PBEsol+DMFT run on NaBa3Ru2O9 (P-3m1), Cs substituting for Ba (site 1 of 2), 1 in 6 finished: highest long-lived on-site d-electron moment in the paramagnetic (PM) phase = 1.692 μB, maximum instantaneous local moment of a d shell = 2.238 μB
optB86b-vdW run on monoclinic AlNbO4 (C2/m), Hf_{Al} center, doped with 25% hafnium (remark: doubtful: the moment doesn't fit the electron count, so bands are partly filled on this k-mesh) finished: total spin magnetic moment of the cell = 0.758 μB, largest single-site spin moment (m_max) = 0.466 μB
r2SCAN-L run on ordered ZnSe0.5Te0.5 (Pmm2), V_{Se}× center (site 2 of 2), 24-atom simulation cell, with respect to the elemental phases finished: formation energy = 3.5 eV
DFT (LDA) run on Ca2RhIr3Sn4 (C222), As_{Sn} center (site 2 of 3), sublattice concentration 1/12 (remark: doubtful: it includes the strain energy of another functional's geometry) finished: energy of substitution = -0.1 eV
DFT-r2SCAN run on BiO2 (P-1), bismuth-site iridium (6-fold site), site fraction 1/12 finished: total spin magnetic moment of the cell = 2 μB, largest single-site spin moment (m_max) = 0.919 μB
BEEF-vdW run on ε-Fe5Al8, Tl_{Al} center (12-fold site), sublattice concentration 1/16 (remark: doubtful: it includes the strain energy of another functional's geometry) finished: energy of substitution = 2.9 eV
AM05 run on BaCuBiSe3 (P21/m) (remark: doubtful: it includes the strain energy of another functional's geometry) finished: heat of formation = -0.9 eV atom⁻¹
PET-OMat-S (machine-learned potential) run on (1 0 0) HfMoO4 surface (Cmmm), 13.4 Å slab finished: E_surf = 1.1 J/m^2
DFT-PBEsol run on Hf2NiZnN (P4/nmm), (101) surface, 13.0 Å film finished: WF = 4.2 eV
DFT-r2SCAN run on PdNi2Ge4 (R-3m), Cu_{Ni} center, sublattice concentration 1/8 finished: DOS near E_F (about ±0.4 eV) = 0.338 states/eV per atom
BEEF-vdW run on MnCu2Ni (P4/mmm) finished: magnetic moment per atom = 1.2 Bohr magnetons per atom
DFT-HSE06 run on (1 1 0) Rh8Sn surface (I4/mmm), 11.5 Å slab finished: WF = 4.9 eV
DFT-PBEsol run on SrMgPd2 (R-3m) finished: softest optical mode frequency at q = 0 (negative if unstable) = 84.10 cm^-1
DFT-r2SCAN run on ordered InAs0.8Sb0.2 (Cm) finished: unit-cell parameter a = 7.586 Å, b = 21.93 Å, lattice parameter c = 4.386 Å
r2SCAN+rVV10 run on (1 0 0) ScNbSi surface (P4/nmm), 3.8 Å slab (remark: doubtful: it includes the strain energy of another functional's geometry) finished: E_surf = 2.0 J/m^2
HISS run on Mg4MnSTe4 (I-4), (100) surface, 19.7 Å film finished: ionization potential (IP) = 5.9 eV
HSEsol run on Zr4NiGe (I422), Sb substituting for Ge, 1 in 4 finished: DOS near E_F (about ±0.4 eV) = 0.842 states/eV per atom
DFT-r2SCAN run on BaSn2Te3 (C2/c) finished: heat of formation = -0.8 eV atom⁻¹
DFT-r2SCAN run on Ru2Co2PtAl5 (P4mm), neutral Co vacancy (14-fold site), 40-atom cell (remark: doubtful) finished: total spin magnetic moment of the cell = 2.922 μB, largest single-site spin moment (m_max) = 0.819 μB
DFT-r2SCAN run on InGa2As3 (C2221), (110) surface, 16.5 Å film finished: E_surf = 0.9 J/m^2
r2SCAN+D3(BJ)-ATM run on Hf4PdCu (P4/mmm), (110) surface, 6.7 Å film finished: calculated E_g = 0.0 eV
GAM run on (1 1 0) CoNi3Cu2 surface (P4mm), 3.5 Å slab finished: WF = 4.6 eV
DFT-r2SCAN run on (1 1 0) MgIr2In surface (Fm-3m), 6.7 Å slab finished: E_surf = 1.8 J/m^2
MACE-MPA-0 (machine-learned potential) run on V4CoRh5Pt2 (C2/m) finished: heat of formation = -0.4 eV atom⁻¹
mTASK run on (1 1 0) ThIrBi surface (F-43m), 9.6 Å slab finished: electron affinity = 2.7 eV
r2SCAN0 run on CaH2 (Fm-3m) finished: median optical transition energy E_med = 8.584 eV
DFT-r2SCAN run on FeAl6Ge2 (P31m), As substituting for Ge, 1 in 12 finished: energy of substitution = -0.5 eV
optB88-vdW run on Pt2CuAl (Pmmm), Ag_{Cu} center, sublattice concentration 1/8 finished: DOS near E_F (about ±0.4 eV) = 0.244 states/eV per atom
DFT-r2SCAN run on TaNbMoMn (P4mm), Cr substituting for Mn, 1 in 8 finished: DOS near E_F (about ±0.4 eV) = 0.643 states/eV per atom
optPBE-vdW run on LaOAt, V_{O}× center in a sheet, 24-site supercell finished: electron affinity = 3.0 eV
DFT-HSE06 run on (10-10) ordered Pb2CdSe2.5Te0.5 surface (P-3m1), 3.7 Å slab finished: calculated E_g = 1.6 eV
DFT-r2SCAN run on Co2C (Pnnm) finished: V/N = 9 Å^3/atom [experiment: volume 9.38 Å³/atom (diffraction)]